First-principles data

formula  symmetry  method  remark  average volume per atom [Å3/atom]  experiment
ZrPtSi2  Pmc21, No. 26  PBEsol  -  16.2  -
TiPdSi2  P21/m, No. 11  PBE  -  15.2  -
Ga2Al2SbAs3  Cm, No. 8  SevenNet-0+D3(BJ) (machine-learned potential)  -  24.1  -
GeTiO4  P321, No. 150  PBEsol  -  19.4  -
Ba4TiFeTa2O12  I4/mmm  SevenNet-0 (machine-learned potential)  -  14.1  -
Na7LiSe4  P-43m, No. 215  PBE+D3  -  25.1  -
InGaSe2  Cm, No. 8  MACE-MPA-0+D3(BJ) (machine-learned potential)  doubtful: it relaxed to a cell whose proportions differ from the given one's by over 8%  25.6  -
wurtzite AlAs  P63mc  PBEsol  -  22.9  AlAs (F-43m): volume 22.67 Å³/atom (diffraction)
Zn5CdS2Se4  R3, No. 146  r2SCAN  -  22.6  -
Mn3VFe4Co4Si4  P-43m, No. 215  PBE  -  11.1  -
AlSb  F-43m, No. 216  PBE  -  30.3  volume 28.86 Å³/atom (diffraction)
K4NiPdAs4  C2/m, No. 12  PBEsol  -  26.6  -
Sc9B3InSn2  P-3m1, No. 164  PW91  -  20.2  -
W2MoS5Se  Cm, No. 8  PET-MAD-S 1.6+D3(BJ) (machine-learned potential)  -  18.3  -
hexagonal MnFeP  P-62m  PBEsol  -  11.1  -
TiTa2MoSi8  Pmm2, No. 25  PET-MAD-S 1.6 (machine-learned potential)  -  14.2  -